At the DFT-LDA level, Sr₂Fe₃O₃S₂ in Pbam shows a N(E) within ~0.4 eV of E_F of 0.619 states/eV per atom, a spin polarisation in the vicinity of the Fermi level of -54.96 % and a maximum local spin moment of 3.255 Bohr magnetons. In the lab, it shows an ordered moment of 3.75 μB (for Fe, 2 K, neutron powder diffraction).

According to DFT-LDA, a (010) slab of Pb₂CdSeTe₂ in Imm2 (film thickness 9.3 Å) has a computed direct gap E_g,dir of 0.361 eV.

According to rVV10, Mn₃CoNi₄Al₈ in I4/mmm has a N(E) within ~0.4 eV of E_F of 0.567 states/eV per atom, a spin polarisation in the vicinity of the Fermi level of -21.17 %, a G_H of 70.56 GPa, a VRH-averaged elastic modulus E of 183.1 GPa, a max. Γ phonon freq. (computed cell) of 387.5 cm^-1 and a maximum local spin moment of 1.798 Bohr magnetons.

According to DFT (PBEsol), CdIn₂SnP₄ in I4̄2m has a bulk modulus of 66 GPa.

According to r2SCAN meta-GGA, a (101) slab of Zr₅Al₃ in I4/mcm (film thickness 7.2 Å) has a N(E) within ~0.2 eV of E_F of 1.206 states/eV per atom.

At the HSE06 hybrid DFT level, a (100) slab of MoNi₄ in I4/m (film thickness 11.3 Å) shows a N(E) within ~0.2 eV of E_F of 0.494 states/eV per atom.

At the GFN1-xTB (tight binding) level, a neutral Se-on-S antisite in TiPt2S2Se4 in P-3m1 (36-atom cell) (remark: doubtful: it relaxed to a cell whose proportions differ from the given one's by over 8%) shows a N(E) within ~0.4 eV of E_F of 1.010 states/eV per atom.

At the HSE06+D3(BJ) level, copper metasilicate (CuSiO₃) in Pmma (remark: not the ground state) shows a computed energy gap between occupied and unoccupied states of 3.809 eV and a maximum local spin moment of 0.751 Bohr magnetons.

According to r2SCAN meta-GGA, the (101) surface of PdZnIn4 in P4/mmm (7.4 Å film) has a N(E) within ~0.2 eV of E_F of 0.465 states/eV per atom.

At the MACE-MPA-0 (machine-learned potential) level, a (001) slab of titanium dioxide (TiO₂) in Pnma (film thickness 4.5 Å) (remark: doubtful) shows a surface energy per unit area of 0.9 J/m^2. When TiO2 (rutile, P42/mnm) is measured, the mean surface energy is 2.2 J/m² (surface enthalpy).

According to vdW-DF-cx, a (101̄0) slab of TaIrCo in P6₃/mmc (film thickness 7.3 Å) has a N(E) within ~0.2 eV of E_F of 0.680 states/eV per atom.

At the r2SCAN meta-GGA level, a (100) slab of CaRhNiSi₂ in I4̄m2 (film thickness 5.9 Å) shows a surface energy per unit area of 1.6 J/m^2.

At the SevenNet-0 (machine-learned potential) level, a neutral Se vacancy defect (Vac_Se) (4-fold site) in a sheet of hafnium triselenide (HfSe₃) (32-atom cell, Hf-rich growth conditions) shows a formation enthalpy of 0.6 eV.

According to r²SCAN+D3(BJ), a neutral Sn vacancy (site 3 of 4) in ZrSn4S2Se8 in P3m1 (45-atom cell) (remark: doubtful: the cell's symmetry or starting geometry may have kept it from a lower structure) has an average outward displacement of the defect's nearest neighbors of -0.039 Å and a largest host-atom relaxation distance of 0.839 Å.

According to DD-r²SCANH, a neutral Br vacancy defect (Vac_Br) (site 3 of 4) in molybdenum tribromide (MoBr₃) in Pmmn (32 atoms/cell) has a computed energy gap between occupied and unoccupied states of 2.296 eV, a total magnetization of the cell of 1 Bohr magnetons and a maximum local spin moment of 2.262 Bohr magnetons.

At the PET-MAD-S 1.6 (machine-learned potential) level, a (100) slab of Ti₂Pt in I4/mmm (film thickness 6.3 Å) shows a surface energy per unit area of 2.3 J/m^2.

At the DFT-LDA level, Hf₂RhNiCu₂Al₂ in P4̄m2 shows a N(E) within ~0.4 eV of E_F of 0.523 states/eV per atom.

At the DFT (PBEsol) level, the (100) surface of Cd5OS4 in I-4m2 (8.1 Å film) (remark: doubtful: the cells may differ in a second way, such as a distortion that only some of them made, so their differences needn't come from the stated change) shows an E_vac − E_CBM of 4.6 eV.

According to HLE17, V₆RhCo in Pm3̄ has a N(E) within ~0.4 eV of E_F of 1.267 states/eV per atom.

According to r2SCAN meta-GGA, a neutral Se vacancy defect (Vac_Se) (site 3 of 3) in Ag₂FeGeSe₄ in Pmn2₁ (32-atom supercell, elemental reference states) (remark: doubtful: it includes the strain energy of another functional's geometry) has a formation enthalpy of 2.0 eV.

According to rSCAN, Hf₉Se₂S₁₆ in C2/m (intermediate pair configuration) (remark: doubtful: it includes the strain energy of another functional's geometry) has an energy change ΔE on forming the pair from isolated defects of -0.010 eV.

At the HSE12s+SOC level, a 2D sheet of HfPt₃Se₈ in C2/m (2-layer) shows a computed E_gap of 1.1 eV.

According to DFT (PBEsol), the (111) surface of Y2Ni6B in Fm-3m (8.9 Å film) has a N(E) within ~0.2 eV of E_F of 0.525 states/eV per atom.

At the SevenNet-0 (machine-learned potential) level, the (010) surface of ZrTiNbN3 in C2/c (9.3 Å film) shows a surface energy per unit area of 2.1 J/m^2.